Simulation summary

Q: What does r2SCAN give for MgHfAs₂ in #227?
A: The volume is 20.4 Å³ per atom.

Task: estimate the r2SCAN result for Sc₄GeP₃ in #221.
Answer: volume 19.3 Å³ per atom

Q: What does r2SCAN give for quartz-type BAsO4 in P3121?
A: The volume is 10.3 Å³ per atom.
In experiments on it, the volume is 10.25 Å³/atom (diffraction).

Task: estimate the r2SCAN result for AgHf₃Ti₈S₁₆ in #164.
Answer: volume 18.8 Å³ per atom

Task: estimate the r2SCAN result for SrRuSi2 in Cmcm.
Answer: volume 19.6 Å³ per atom

Q: What does r2SCAN give for LaSn in #63?
A: The volume is 32.2 Å³ per atom.

Q: What does r2SCAN+rVV10 give for RhTaO₄ in #109?
A: The volume is 11.1 Å³ per atom.

Task: estimate the r2SCAN result for ScHf₃W₂C₆ in #156.
Answer: volume 11.6 Å³ per atom

Task: estimate the r2SCAN result for CaZrN2 in C2/c.
Answer: volume 13.2 Å³ per atom

Task: estimate the r2SCAN result for AgS₃O₁₀ in #15.
Answer: volume 14.4 Å³ per atom

Q: What does r2SCAN give for YNiZn₁₁ in #12?
A: The volume is 14.7 Å³ per atom.

Q: What does r2SCAN give for Mn₃CoAs₄ in #164?
A: The volume is 16.5 Å³ per atom.

Task: estimate the r2SCAN result for Hf₃ZnC₂ in #194.
Answer: volume 15.1 Å³ per atom

Q: What does r2SCAN give for Cu₅Sn₄ in #5?
A: The volume is 17.6 Å³ per atom.

Q: What does r2SCAN+rVV10 give for CsTa₃W₄SnSb₂ in #12?
A: The volume is 22.6 Å³ per atom.

Task: estimate the r2SCAN result for ScZrC in F-43m.
Answer: volume 17.4 Å³ per atom